Computed values

PBEsol predicts that C24H56BiI9N4 (space group P-1) has an a of 8.456 Å, a lattice parameter b of 10.30 Å, a c-axis lattice parameter of 14.11 Å, a calculated density of 2.476 g/cm^3 and a ⟨dNN⟩ of 1.273 Å. Experiment gives C24H56BiI9N4 (P-1) a = 8.535, b = 10.204, c = 14.076 Å (290 K, X-ray diffraction, on the paper's own axes). r2SCAN predicts that Cd5S2Se3 (space group I4/mmm) ([001] axis strained uniaxially by -2.4%) has an a of 3.995 Å, a c-axis lattice parameter of 27.29 Å, a calculated density of 6.581 g/cm^3, a ⟨dNN⟩ of 2.689 Å, a shortest Cd nearest-neighbour distance of 2.609 Å and a maximum first-shell bond length around cadmium of 2.826 Å. r2SCAN predicts that BaCaPb (space group P4/nmm) has an a of 5.313 Å, a c-axis lattice parameter of 8.453 Å, a calculated density of 5.353 g/cm^3 and a ⟨dNN⟩ of 3.360 Å. PBEsol predicts that Fe2Pt2Ni3 (space group Cmmm) ([100] axis strained uniaxially by +1%) has an a of 3.881 Å, a lattice parameter b of 17.13 Å, a c-axis lattice parameter of 2.586 Å, a calculated density of 13.10 g/cm^3, a ⟨dNN⟩ of 2.427 Å and a shortest Pt nearest-neighbour distance of 2.519 Å. PBEsol gives Mg2Sc2Co (space group I4/mmm) an a of 3.125 Å, a c-axis lattice parameter of 19.92 Å, a calculated density of 3.371 g/cm^3, a ⟨dNN⟩ of 2.851 Å, a shortest Sc nearest-neighbour distance of 2.671 Å and a maximum first-shell bond length around scandium of 3.246 Å. r2SCAN predicts that PbCd2Se3 (space group C2/c) has an a of 7.154 Å, a lattice parameter b of 12.47 Å, a c-axis lattice parameter of 7.132 Å, a calculated density of 7.378 g/cm^3, a ⟨dNN⟩ of 2.835 Å and an angle β between the conventional lattice vectors a and c of 108.9 deg. r2SCAN predicts that Ti4Al2CN (space group P-31m) (at 5 GPa) has an a of 5.186 Å, a c-axis lattice parameter of 13.46 Å, a calculated density of 4.312 g/cm^3, a ⟨dNN⟩ of 2.254 Å, a shortest Al nearest-neighbour distance of 2.796 Å and a maximum first-shell bond length around aluminum of 2.995 Å. In experiments on Ti2AlC0.5N0.5 (alloy, hexagonal, P63/mmc) at ambient pressure, the density is 4.2 g/cm³ (polycrystal, experimental density). r2SCAN predicts that Li3In2 (space group R-3m) (under biaxial strain of +0.5% in the (0001) plane) has an a of 4.752 Å, a c-axis lattice parameter of 14.58 Å, a calculated density of 4.377 g/cm^3, a ⟨dNN⟩ of 2.840 Å, a shortest Li nearest-neighbour distance of 2.773 Å and a maximum first-shell bond length around lithium of 3.309 Å. Experiment gives unstrained Li3In2 (R-3m) a = 4.74, c = 14.7 Å (single crystal, single-crystal X-ray diffraction).